Compound	Symmetry	Case	Method	Remark	Result	expt.
HfMoSi	P3m1	-	PET-OMAD-S (machine-learned potential)	without LO-TO splitting	maximum zone-center phonon frequency (no LO-TO splitting) 424 cm^-1	-
TiAl2B6	R-3m	-	DFT-PBEsol	-	aggregate compressional wave velocity V_P 10.60 km/s; S-wave velocity of the polycrystalline material 6.349 km/s; θ_D from the mean sound velocity 1028 K	-
TiTaW2	P4/mmm	-	PET-OMAD-S (machine-learned potential)	-	mean atomic volume 16.1 Å^3/atom	-
Sc2InN3	I4/mmm	-	PBEsol on HSE06 bands+SOC	doubtful	directionally averaged hole mobility at 300 K 155.8 cm²/(V s); hole mobility in the ab plane at 300 K 232.6 cm²/(V s); average μ_h normal to the stress axis at 300 K 232.6 cm²/(V s)	-
ordered Mg0.75Zn0.25O	Pm-3m	(001) plane strained biaxially by -1%	PBE0@PBE	-	calculated lowest direct bandgap 5.947 eV	-
B2 MgAg	-	(110) plane strained biaxially by +0.8%	DFT-PBEsol	-	electron-phonon mass enhancement parameter λ 0.240; electronic MFP λ_e (T = 300 K) 24.60 nm	-
hexagonal MgB2	-	+1.6% strain applied along the [0001] axis	DFT-r2SCAN	-	basal-plane ρλ 8.538 10⁻¹⁶ Ω m²; ρλ along the c-axis 12.08 10⁻¹⁶ Ω m²; strain-induced change in total energy 1.994 meV/atom; uniaxial stress (tension positive) 4.033 GPa	-
Pd	Fm-3m	-	EAM (force field)	-	mean atomic volume 14.7 Å^3/atom	volume = 14.75 Å³/atom (diffraction)
L12 Zr3Al	-	-	DFT-PBEsol	-	aggregate compressional wave velocity V_P 5.458 km/s; S-wave velocity of the polycrystalline material 3.065 km/s; θ_D from the mean sound velocity 372.2 K	-
MoTaCN	P4/mmm	-	DFT-PBEsol	-	lowest q = 0 optical phonon frequency ν_opt (minus sign if imaginary) -148.7 cm^-1	-
CsRb2Cl3	P-3m1	-	HSE06@PBE	-	calculated bandgap 6.49 eV	-
Ta2MoN3	P-6	-	DFT-PBEsol	-	intrinsic resistivity at 300 K 40.9 uOhm cm	-